DFT results

compound, symmetry, case, theory, remark, result, lab value
PtS₈SnZr₂, C2/m, +1.2% (100) biaxial strain, GFN1-xTB (tight binding), doubtful: the gap is so narrow that the bands may be inverted, directionally averaged hole effective mass (harmonic mean) 0.782 m0, -
AuF₆Li, R-3, -0.8% (0001) biaxial strain, DFT-r2SCAN, -, "strain energy per atom 0.169 meV/atom; average in-plane normal stress (+ tensile, − compressive) -0.296 GPa", -
WMo3, P2/m, +2.4% uniaxial strain along [001], DFT-r2SCAN, -, volume 16 Å³/atom, -
ordered Al₂Se₁.₅Te₁.₅, P2/m, -1.5% (001) biaxial strain, DFT (LDA), -, DOS near E_F (about ±0.2 eV) 0.180 states/eV per atom, -
ordered Sn₀.₅Ge₀.₅, Imm2, +1% (001) biaxial strain, GFN1-xTB (tight binding), -, volume 28 Å³/atom, -
CSc₃Sn, Pm-3m, -, PBEsol+SOC, -, DOS near E_F (about ±0.2 eV) 0.486 states/eV per atom, -
CoHf2, Fm-3m, -, SCAN, -, volume 19 Å³/atom, -
spinel CdCr₂S₄, -, -, DFT-HSE06, -, largest atomic spin magnetic moment 3.077 μ_B, "ordered moment = 3 μB (normal cubic spinel, single crystal, for Cr, 2 K, SQUID magnetometry)"